Calculated properties

Compound & Symmetry & System & observed & Theory & Remark & Result \\
\hline
ordered Sc$_{0.5}$Ga$_{0.5}$N & C2, No. 5 & - & - & PBE & - & V/N 10.7 A^3/atom \\
Tl6SiGeF14 & Cmmm & - & - & revPBE & - & conduction-band effective mass 0.49 mₑ \\
18R-ZnS & R3m & - & ZnS (16-layer polytype, P63mc): volume = 19.78 Å³/atom (diffraction) & Stillinger-Weber (force field) & - & V/N 19.7 A^3/atom \\
O$_6$PbSrTi$_2$ & P4/mmm, No. 123 & under biaxial strain of -3% in the (001) plane & - & LDA & - & directionally averaged hole effective mass (harmonic mean) 0.703 mₑ \\
C$_6$Si$_5$Sn & P3m1, No. 156 & - & - & HSE06@PBE & - & calculated bandgap energy 1.79 eV \\
Ge$_2$Te$_5$Ti$_2$ & P$\bar{3}$m1, No. 164 & uniaxial [11$\bar{2}$0] strain of +1% & - & rev-vdW-DF2 & - & average Poisson strain -0.293 % \\
ordered In$_{0.5}$Sc$_{0.5}$N & P3m1, No. 156 & P3m1 atomic arrangement with 12% mixed pairs & - & r²SCAN & - & V/N 14.7 A^3/atom \\
As$_2$NiV & Pmn2$_1$, No. 31 & uniaxial [100] strain of -1.6% & - & PBE & - & total magnetic moment per atom 0.24 μB/atom \\
AgCu$_2$Pd$_3$Sn$_2$ & Pm, No. 6 & under biaxial strain of +1.6% in the (001) plane & - & WC & - & V/N 15.9 A^3/atom \\
CsCl-type AuZn & - & - & a = 3.152 Å (CsCl type (B2)) & PBEsol & - & a-axis length 3.124 angstrom; D$_{calc}$ 14.29 g/cm3; nearest-neighbor distance averaged over all atoms 2.706 angstrom; shortest bond length from Zn to its first coordination sphere 2.706 angstrom; longest Zn bond length in the first coordination shell 2.706 angstrom \\
AlCr$_2$NbS$_6$ & R3, No. 146 & - & - & PBEsol & - & D$_{calc}$ 4.061 g/cm3; nearest-neighbor distance averaged over all atoms 2.366 angstrom; a-axis length 6.009 angstrom; lattice parameter c 16.33 angstrom; ⟨d$_{NN}$⟩ (S site, 4-fold coordination) 2.406 angstrom \\
HfIn$_3$N$_4$ & Pm$\bar{3}$m, No. 221 & keeping the HfTi$_3$N$_4$ lattice & - & r²SCAN+SOC & - & calculated bandgap energy 0.00 eV \\
SiGe & P63mc & - & - & PBE & - & calculated lowest direct band-gap energy E$_{dir}$ 0.214 eV \\
Fe$_3$N$_4$ & Fd$\bar{3}$m, No. 227 & - & - & AM05+U & - & total magnetic moment per atom 0.31 μB/atom \\
O$_9$Pb$_3$Ti$_2$Zr & P4/mmm, No. 123 & - & - & HSEsol & - & calculated bandgap energy 2.87 eV \\
PdNi3Ge2Si2 & Pm & at 7.5 GPa & - & PBEsol & - & average DOS within approximately ±0.2 eV of the Fermi level 0.274 states/eV per atom \\
AlBN2 & P3m1 & -2.4% biaxial strain in the (0001) plane & - & SCAN & - & E$_{strained}$ − E$_{unstrained}$ 18.95 meV atom⁻¹; mean in-plane stress (negative in compression) -15.66 GPa \\
ordered Sn$_{0.5}$Si$_{0.5}$O$_2$ & Cmmm, No. 65 & - & - & HSE06 & - & calculated bandgap energy 3.74 eV \\
ordered W$_{0.25}$Mo$_{0.75}$Ru$_3$ & Pmm2, No. 25 & [001] axis strained by -3%, remaining dimensions unchanged & - & PBEsol & - & nearest-neighbor distance averaged over all atoms 2.650 angstrom; shortest bond length from W to its first coordination sphere 2.659 angstrom; longest W bond length in the first coordination shell 2.720 angstrom \\
Ba2ZrSnO6 & P4/mmm & P4/mmm order with 67% unlike pairs & - & LAK & doubtful: it includes the strain energy of another functional's geometry & energy relative to the ordered Fm$\bar{3}$m structure 7.354 meV atom⁻¹ \\
ordered InP$_{0.5}$As$_{0.5}$ & F$\bar{4}$3m, No. 216 & - & - & MACE-MPA-0 (machine-learned potential) & - & enthalpy of formation -0.23 eV/atom \\
AuCuSn2 & P-3m1 & -3% uniaxial strain along [1-100] & unstrained AuCuSn2 (P-3m1): a = 4.26, c = 5.269 Å (single crystal, X-ray diffraction) & PBEsol & - & a-axis length 4.159 angstrom; lattice parameter c 5.250 angstrom; D$_{calc}$ 10.26 g/cm3; nearest-neighbor distance averaged over all atoms 2.658 angstrom; shortest bond length from Cu to its first coordination sphere 2.625 angstrom; longest Cu bond length in the first coordination shell 2.722 angstrom \\
Ga$_2$Ge$_4$O$_{11}$ & P$\bar{1}$, No. 2 & - & - & r²SCAN+D3(BJ) & - & conduction-band effective mass 0.38 mₑ \\
NiAs-type PtBi & P63/mmc & - & - & WC & - & average DOS within approximately ±0.2 eV of the Fermi level 0.462 states/eV per atom; mean carrier speed at the Fermi energy 8.943 10⁵ m/s \\